Task: estimate the HSE06@PBE result for alpha-BaO8P2Sn (+2.4% uniaxial strain along [001]).
Answer: computed minimum direct energy gap 5.896 eV
Experimentally, unstrained BaO8P2Sn (C2/m) has an optical gap of 3.65 eV (UV absorption edge, UV-Vis absorption).

Task: estimate the GFN1-xTB (tight binding) result for zinc-blende Si0.5Ge0.5 (space group F-43m).
Answer: computed minimum direct energy gap 1.857 eV

Q: What does r2SCAN+D3(BJ) give for ordered AlP0.25As0.75 (space group Pmm2) (+1% biaxial strain in the (001) plane)?
A: The computed minimum direct energy gap is 1.690 eV.

Q: What does PBEsol give for AgI2Rb (space group P-3m1) (at 4 GPa)?
A: The computed minimum direct energy gap is 2.468 eV.

Task: estimate the r2SCAN result for O6Si2Ti (space group C222) (-2.4% uniaxial strain along [010]).
Answer: computed minimum direct energy gap 4.707 eV

Q: What does HSE06@PBE give for tungsten triselenide (space group P4/ncc) (-1% biaxial strain in the (001) plane)?
A: The computed minimum direct energy gap is 0.792 eV.

Task: estimate the PBE0 result for cuprite (cuprous oxide) (+1.5% biaxial strain in the (001) plane, other dimensions held).
Answer: computed minimum direct energy gap 2.758 eV
Experimentally, unstrained Cu2O (Pn-3m) has a band gap of 2.1 eV (direct).

Task: estimate the PBE0 result for wurtzite boron phosphide (-1% biaxial strain in the (0001) plane).
Answer: computed minimum direct energy gap 4.462 eV
When BP (F-43m) is measured, the smallest direct gap is 4.25 eV (film, photo- and electroreflectance).

Q: What does PBE+D3(BJ) give for WMoS4 (space group P-6m2)?
A: The computed minimum direct energy gap is 1.545 eV.
Experimentally, WMoS4 (alloy, P63/mmc) has a smallest direct gap of 1.85 eV (photoluminescence).

Task: estimate the r2SCAN result for ordered AlP0.5As0.5 (space group P-4m2) (+4.5% shear strain between [001] and [110]).
Answer: computed minimum direct energy gap 1.608 eV

Q: What does revPBE+D3(BJ) give for BeBrCl (space group Ima2)?
A: The computed minimum direct energy gap is 6.016 eV.

Task: estimate the PBE0@PBE result for silicon (space group C2/m) (+3.6% uniaxial strain along [100]).
Answer: computed minimum direct energy gap 1.749 eV
When unstrained Si (Fd-3m) is measured, the smallest direct gap is 3.48 eV.

Task: estimate the GW (G0W0 from PBE) result for ordered In0.5Al0.5As (space group P3m1).
Answer: computed minimum direct energy gap 0.995 eV

Q: What does HSE06@PBE give for BrCdCsI2 (space group Pmmm)?
A: The computed minimum direct energy gap is 2.258 eV.

Q: What does PBEsol give for 3C-silicon carbide?
A: The computed minimum direct energy gap is 4.459 eV.
Experimentally, it has a smallest direct gap of 5.8 eV (3C, X5v-X1c critical point transition, assigned with band calculation, reflectivity).

Task: estimate the LDA result for copper indium oxide (space group P6_3/mmc) (on the lattice of CuGaO2).
Answer: computed minimum direct energy gap 1.379 eV

Task: estimate the HSE06@PBE result for CdMg2O4Sn (space group Pm) (at 2 GPa).
Answer: computed minimum direct energy gap 1.447 eV

Task: estimate the LAK result for a 2D slab of zinc chloride.
Answer: computed minimum direct energy gap 5.548 eV

Task: estimate the SCAN result for ordered SnS1.5Se0.5 (space group Pm).
Answer: computed minimum direct energy gap 1.358 eV

Q: What does PBE0@PBE give for hexagonal yttrium oxide (space group P-3m1)?
A: The computed minimum direct energy gap is 7.282 eV.
In the lab, Y2O3 (Ia-3) shows a band gap of 5.6 eV (approximate).

Task: estimate the GLLB-SC result for greenockite (cadmium sulfide) (+1.5% biaxial strain in the (0001) plane, other dimensions held).
Answer: computed minimum direct energy gap 2.243 eV
Experiment gives unstrained CdS (P63mc) a band gap of 2.4 eV (bulk).

Q: What does HSE06@PBE give for a 2D slab of Bi2PbTe4?
A: The computed minimum direct energy gap is 1.558 eV.

Q: What does LDA give for SiSe2 (space group Ibam)?
A: The computed minimum direct energy gap is 1.495 eV.

Q: What does HSE06@PBE give for CdMgO4Zn2 (space group Amm2) (-1.2% biaxial strain in the (001) plane)?
A: The computed minimum direct energy gap is 2.232 eV.